Computed values

HSE06 predicts that As2GaIn in P3m1, No. 156 (on the lattice of InGaP2) has a calculated band gap of 0.96 eV. In the lab, Ga0.5In0.5As (alloy) shows a band gap of 0.8 eV (polycrystal, 100 K, direct, n = 5e16 to 2.5e18 cm-3, photoconductivity).

r2SCAN predicts that NbO6Sr2Zr in P4/mmm, No. 123 (on the lattice of Sr2ZrVO6) has a density of states at the Fermi level of 0.232 states/eV per atom.

LDA+U gives Ag2ClI in P4mm, No. 99 a calculated band gap of 1.04 eV.

PBE0@PBE gives cubic perovskite PbSnO3 in Pm-3m a calculated smallest direct gap of 4.538 eV. When PbSnO3 (Fd-3m) is measured, the band gap is 2.8 eV (powder, UV-vis diffuse reflectance).

optB86b-vdW gives zinc-blende SiGe in F-43m an energy of formation of 0.04 eV per atom.

PBE+D3(BJ) gives a sheet of Al6Te3Se2S (remark: doubtful) an ionization potential of 4.61 eV.

PBEsol predicts that AlGaP2 in Cm, No. 8 (+1.6% biaxial strain in the (001) plane) (remark: without LO-TO splitting) has a top optical phonon of 426 cm⁻¹.

r2SCAN gives HfReS2Se2 in P-6m2, No. 187 (remark: doubtful: it includes the strain energy of another functional's geometry) an energy of formation of -0.75 eV per atom.